Calculated properties

Within HISS+SOC, Zr$_{4}$CO$_{3}$ (Pm$\bar{3}$m) (remark: doubtful: the cell and its end members may not have kept one structure) is found to have a ZrC–ZrO mixing energy (Fm$\bar{3}$m endmembers as reference) of -110.9 meV per atom.

Within GLLB-SC, half-Heusler RuNbSb is found to have a calculated E$_{gap}$ of 0.92 eV.

Cu$_{4}$HfSc (P4/mmm) was studied in SOGGA, where its density of states within about 0.2 eV of the Fermi energy equals 0.429 states/eV per atom.

Within DFT (PBEsol), ScCuGeS$_{4}$ (I$\bar{4}$) is found to have a Debye temperature Θ$_{D}$ from the average sound velocity of 212.5 K.

Within HSEsol, Hg2CuTi-type AlCoTi$_{2}$ (remark: doubtful) is found to have a magnetization M of 0.51 μ_B/atom.

Ru$_{4}$WSc$_{3}$ (P4/mmm) was studied in SevenNet-0 (machine-learned potential), where its incompressibility equals 192 GPa.

Ca2AuIn3 (Cm) was studied in DFT (PBEsol), where its V/N equals 24.8 Å3/atom.

Within MACE-MPA-0 (machine-learned potential), ScIr2Ga2 (I4/mmm) is found to have a lowest ω$_{opt}$(Γ) (< 0 if imaginary) of 54.70 cm-1.

ordered AgIn$_{0.75}$Ga$_{0.25}$O$_{2}$ (P$\bar{3}$m1) was studied in HSE06 hybrid DFT, where its calculated minimum direct band gap equals 2.568 eV.

SrSb2HfO6 (R3) was studied in HISS (remark: doubtful), where its calculated minimum direct band gap equals 5.271 eV, its hole eff. mass (directional harmonic avg.) equals 2.582 m₀, its Hill-averaged shear modulus G$_{H}$ equals 20.69 GPa, its polycrystalline Young's modulus (Hill) equals 55.93 GPa, its elastic constant C$_{11}$ equals 125.6 GPa and its elastic constant C$_{12}$ equals 76.17 GPa.

MgZnSSe (P4/mmm) was studied in DFT (PBEsol), where its density of states within about 0.2 eV of the Fermi energy equals 0.126 states/eV per atom.

Within rVV10, W3VSe4Te4 (Pmm2) is found to have a density of states within about 0.4 eV of the Fermi energy of 0.347 states/eV per atom.

YCu3P (I4mm) was studied in HSEsol+SOC, where its V/N equals 15.0 Å3/atom.

V$_{2}$CuO$_{6}$ (P$\bar{1}$) was studied in rev-vdW-DF2+U, where its maximum spin magnetic moment on a single atom equals 0.750 μB. Measurements on it find an ordered moment of 0.72 μB (for Cu, assuming one of two possible magnetic structures, extrapolated to 0 K, by neutron diffraction, on a powder).

ordered Hf$_{0.5}$Zr$_{0.5}$SnSe$_{4}$ (I$\bar{4}$m2) (on the lattice of HfZrSn2S8) was studied in DFT-LDA, where its calculated minimum direct band gap equals 0.985 eV.

ordered TiVGe$_{0.5}$Si$_{0.5}$ (P4mm) was studied in HISS, where its calculated E$_{gap}$ equals 0.00 eV.